HISS predicts that TaNi6Al (space group P4/mmm) has an atomic volume of 11.3 Å^3/atom.
HSEsol gives TaRu5Si4 (space group P4/mmm) (at 8 GPa) an atomic volume of 12.3 Å^3/atom.
DFT-PBEsol predicts that ZnO (space group P3m1) (+1.2% biaxial strain in the (0001) plane) has an atomic volume of 11.9 Å^3/atom. As measured, unstrained ZnO (P63mc) has a volume of 11.80 Å³/atom (diffraction).
DFT-PBEsol gives rhombohedral In4Ga3P7 (space group No. 160) an atomic volume of 23.1 Å^3/atom.
DFT (r2SCAN) predicts that monoclinic ordered Cu2CdSi0.5Ge0.5S4 (space group No. 6) has an atomic volume of 19.5 Å^3/atom.
PBE0 gives HgCd5S3Se3 (space group P3m1) an atomic volume of 27.2 Å^3/atom.
DFT (r2SCAN) gives monoclinic Zr4V3CrGe4 (space group No. 12) an atomic volume of 16.7 Å^3/atom.
rev-vdW-DF2 predicts that WC-type VN has an atomic volume of 8.5 Å^3/atom. Experimentally, VN (Fm-3m) has a volume of 8.79 Å³/atom (diffraction).